DFT results

formula  space group  system  functional  remark  result  observed
Pd13B2  P-1  P interstitial defect  r2SCAN meta-GGA  -  binding energy of one added P atom 1.24 eV; volume that one added P atom takes up 18.8 Å³; change of the cell's net moment with one P atom added 0.00 μB  -
Ba7SrRu16O48  P-31m  -  r2SCAN meta-GGA  -  energy of formation -1.66 eV per atom  -
Ca2MgBi2  Cmc2_1  -  r2SCAN+rVV10  -  volume 31.0 Å³ per atom  -
PrZnAsO  P4/nmm  -  r2SCAN+rVV10  -  volume 18.4 Å³ per atom  -
Ag2BeSiO4  I-4  -  HSE06 hybrid DFT  -  theoretical least direct gap 3.08 eV; theoretical band gap with spin-orbit coupling 2.61 eV  -
Tl3LaO6  Ia-3  -  r2SCAN meta-GGA  -  energy of formation -1.45 eV per atom  -
3R-MoS2  R3m  (0001) facet  HSE06, as a correction to r2SCAN+rVV10  -  ionisation energy by HSE06 5.42 eV; electron affinity by HSE06 4.18 eV  MoS2 (2H monolayer, P63/mmc): ionisation energy = 6.02 eV (monolayer, UPS); MoS2 (P63/mmc): electron affinity = 4 eV
KMg4Al9Si9O36  P1  -  r2SCAN meta-GGA  -  volume 13.2 Å³ per atom  -
geikielite (MgTiO3)  R-3  ion: Cu, by: interstitial, directions: 1  a search for hops corrected in HSE06 (with a learned potential, which alone relaxed some or all structures)  -  migration barrier for interstitial Cu along the easiest path, by HSE06 1.69 eV  -
LiSn3Te4  Cmmm  -  r2SCAN+rVV10  -  density 6.13 g/cm³; energy above competing phases 11 meV/atom; cohesive energy 3.18 eV/atom; states at Fermi level 0.43 per eV per atom  -
LuBi2O4Br  P4/mmm  Po on Bi's site  a hydrogen-like model (on r2SCAN+rVV10's band mass)  a hydrogen-like estimate  defect's deepest level by HSE06, from the nearer band edge 0.01 eV; dopant donor level below the conduction-band bottom, by HSE06 0.01 eV  -
NaGaO2  Pna21  -  r2SCAN meta-GGA  -  depth of the self-trapped hole's level 1.86 eV; hole self-trapping energy 0.68 eV  -
Al2CTe  I-42d  (103) facet  r2SCAN+rVV10  -  surface energy 1.29 J/m²  -
Nb5Sn  Cmmm  -  r2SCAN meta-GGA  -  volume 18.5 Å³ per atom  -
LaNi3PdGa  P2/m  (111) surface, no spin  r2SCAN meta-GGA  -  surface energy 1.62 J/m²  -
SrYBiSe4  P2/m  -  r2SCAN+rVV10  -  shear modulus 26 GPa; Young's modulus 66 GPa  -
Fe5Al4Si  C2/m  -  r2SCAN meta-GGA  -  net moment 0.00 μB per atom  -
Ir4Zn3Si  Im-3m  -  r2SCAN meta-GGA  -  density 15.51 g/cm³; cohesive energy 5.04 eV/atom; states at Fermi level 0.23 per eV per atom  -
ErB2C2  P4/mbm  (001) surface  r2SCAN meta-GGA  -  surface energy 1.81 J/m²  -
Tl2BeGeTe4  I-42m  -  HSE06 hybrid DFT  -  theoretical least direct gap 0.91 eV; theoretical band gap with spin-orbit coupling 0.66 eV  -
hexagonal ZnTe  P6_3mc  S interstitial defect  the study of a defect in DD-RSH-CAM (with r2SCAN+rVV10's lattice and size correction)  -  defect's donor level by DD-RSH-CAM, below the conduction-band bottom 2.67 eV; defect's acceptor level by DD-RSH-CAM, above the valence-band top 1.90 eV; defect's deepest level by DD-RSH-CAM, from the nearer band edge 0.92 eV  -
ScTiN2  R-3m  -  DFT (PBEsol)  -  energy of formation -2.01 eV per atom  -
Sb4Te3Se3  Cm  Ge on Sb's site  a hydrogen-like model (on r2SCAN+rVV10's band mass)  a hydrogen-like estimate  defect's acceptor level by HSE06, above the valence-band top 0.00 eV; defect's deepest level by HSE06, from the nearer band edge 0.00 eV  -
ThIr2O6  P-31m  -  r2SCAN meta-GGA  -  volume 13.1 Å³ per atom  -